Computed values

Formula & Symmetry & System & Theory & Remark & Result & measured \\
\hline
trigonal TmYO$_2$Cl$_2$ & No. 156 & temperature: 300 & Boltzmann equation in r²SCAN+D4 & - & mean lattice thermal conductivity at 300 K by the Boltzmann equation in r2SCAN 12.24 W/(m K); lattice thermal conductivity in its worst direction at 300 K by the Boltzmann equation in r2SCAN 0.79 W/(m K); ratio of the lattice thermal conductivity in r2SCAN with dispersion forces at 300 K in the best direction to that in the worst 22.6; mean width of the phonons, as a share of their frequency, in r2SCAN with dispersion forces at 300 K 1.1 %; share of the lattice thermal conductivity that is tunnelling between modes at 300 K by the Boltzmann equation in r2SCAN 1.00 % & - \\
monoclinic Rb$_3$NiO$_3$ & No. 14 & - & r²SCAN+U & the magnetic order is undecided & largest atomic moment 1.84 μB; magnetisation 0.00 T; lead of parallel spins over the best other order -1 meV per magnetic atom & - \\
monoclinic Ga$_2$Ge$_2$O$_7$ & No. 12 & - & HSE06 & - & volume 11.2 Å³ per atom & - \\
rhombohedral Al$_4$B$_6$O$_{15}$ & No. 146 & (3-1-21) face & r2SCAN & - & surface energy 1.05 J/m² & - \\
gamma-samarium metaborate & - & - & r2SCAN & - & shear modulus 112 GPa; Young's modulus 270 GPa & - \\
trigonal K$_2$BaNiV$_2$O$_8$ & No. 164 & - & r²SCAN+rVV10 & - & energy of formation -2.58 eV per atom & - \\
trigonal In$_2$Ti$_9$N$_8$ & No. 164 & - & PBEsol & - & density 6.16 g/cm³; energy above competing phases 24 meV/atom; states at Fermi level 0.45 per eV per atom & - \\
hexagonal Hf$_3$Ru$_3$As$_2$P & No. 189 & spin-orbit: if heavy & Eliashberg theory (on r²SCAN's linear response, with PBEsol's spin-orbit correction) & - & coherence length without defects in r2SCAN, with any correction for spin-orbit coupling 6 nm; spread of the superconducting gap over the Fermi surface in r2SCAN, with any correction for spin-orbit coupling 35 %; product of λ and the phonons' mean square energy in r2SCAN, with any correction for spin-orbit coupling 352 meV² & - \\
rhombohedral BiScGaO$_4$ & No. 166 & - & r2SCAN & - & bulk modulus 160 GPa & - \\
triclinic HgBe$_5$I$_{12}$ & No. 1 & - & r2SCAN & - & net moment 0.00 μB per atom & - \\
monoclinic lead(IV) sulfide & No. 3 & (111) face & r²SCAN+rVV10 & may be polar & surface energy 0.38 J/m² & - \\
PtTiO4 & Cmmm & - & r²SCAN+U & - & share of the positive part of the expansion at 300 K that modes with a negative Grüneisen parameter cancel, by r2SCAN+U 8 %; ratio of the lattice thermal conductivity to the linear expansion at 300 K in r2SCAN+U 6.68 MW/m & - \\
CuCrS2 & R-3m & - & r²SCAN+rVV10 & - & calculated band gap 1.20 eV & CuCrS2 (R3m): band gap = 0.83 eV (nanostructure, UV-vis-NIR absorption) \\
orthorhombic Lu$_2$BeO$_4$ & No. 62 & - & r2SCAN & - & bulk modulus 135 GPa & - \\
HgZnSe2 & Pna21 & temperature: 300 & PBEsol & - & share of the heat-carrying phonons' scattering that is by four-phonon collisions at 300 K by the Boltzmann equation in PBEsol 27.0 %; free path beyond which half of the heat is carried at 300 K by the Boltzmann equation in PBEsol 77.2 nm & - \\
monoclinic strontium nickelate & No. 15 & (111) face, no spin & r²SCAN+U+rVV10 & may be polar & surface energy 1.47 J/m² & - \\